{"formula": "trigonal Nb4Mo2C3N3", "sg": "P3m1", "xc": "MACE-MPA-0 (machine-learned potential)", "remark": "without LO-TO splitting", "highest zone-center phonon [cm⁻¹]": 544}
{"formula": "orthorhombic nickel monosilicide", "sg": "Pmmn", "case": "[010] axis strained uniaxially by +1.2%", "xc": "MACE-MPA-0 (machine-learned potential)", "remark": "doubtful: it relaxed to a cell whose proportions differ from the given one's by over 8%; without LO-TO splitting", "highest zone-center phonon [cm⁻¹]": 346, "experiment": "NiSi (Pnma): highest zone-centre phonon 398 cm⁻¹ (film, Raman scattering at room temperature)"}